{"formula": "CuPt-ordered GaInSb2", "case": "biaxial ε∥ = -1.2%, (0001) plane", "xc": "GGA-PBE", "remark": "without LO-TO splitting", "top zone-centre optical mode [cm^-1]": 198}
{"formula": "CuLi2Sb", "sg": "F-43m", "case": "biaxial ε∥ = +1%, (001) plane", "xc": "PET-MAD-S 1.6+D3(BJ) (machine-learned potential)", "remark": "without LO-TO splitting", "top zone-centre optical mode [cm^-1]": 365}
{"formula": "beta-manganese monoselenide", "xc": "AM05", "remark": "not the ground state; without LO-TO splitting", "top zone-centre optical mode [cm^-1]": 204}
{"formula": "GaInP2", "sg": "P3m1", "measured": "GaInP2 (alloy, F-43m): highest zone-centre phonon 372 cm⁻¹ (infrared transmission)", "xc": "PET-MAD-S 1.6 (machine-learned potential)", "remark": "without LO-TO splitting", "top zone-centre optical mode [cm^-1]": 352}